Compound; Space group; Theory; Atomic volume [Å³ per atom]; experiment
tetragonal AgBiMo2O8; I-4; MACE-MPA-0 (machine-learned potential); 14.1; -
chalcopyrite AgAlSe2; I-42d; PET-MAD-S 1.6+D3(BJ) (machine-learned potential); 24.1; volume = 23.83 Å³/atom (diffraction)
tetragonal V2Co2SnSi; P-4m2; PBE; 14.8; -
rhombohedral Ni8TiGeSi6; R3; PBEsol; 11.6; -
rhombohedral Ti2AlGaO6; R3; PBEsol; 9.8; -
alpha-lithium metaaluminate; -; rigid-ion Morse (force field); 7.9; LiAlO2 (P41212): volume = 10.52 Å³/atom (diffraction)
monoclinic Ga3Al3Sb5P; Cm; PBEsol; 27.4; -
trigonal Sr4Al3InSn4; P3m1; PBEsol; 28.4; -
orthorhombic beryllium bromide; Ibam; rev-vdW-DF2; 26.0; volume = 26.77 Å³/atom (diffraction)
cubic LaY3N4; Pm-3m; PBE; 15.8; -
hexagonal Zr6MnTe2; P-62m; PBE; 21.4; -
HfTa4C5; C2/m; PBEsol; 11.2; -
orthorhombic Nb4N3; Fmmm; PET-OMAD-S (machine-learned potential); 11.7; -
wurtzite CdTe; P63mc; Stillinger-Weber (force field); 34.4; CdTe (F-43m): volume = 34.01 Å³/atom (diffraction)
tetragonal Ba2ZrPbO6; I4/m; r2SCAN+rVV10; 15.1; -
rhombohedral Cu3TeS3Cl; R3m; PBE+D3(BJ); 19.6; volume = 20.25 Å³/atom (diffraction)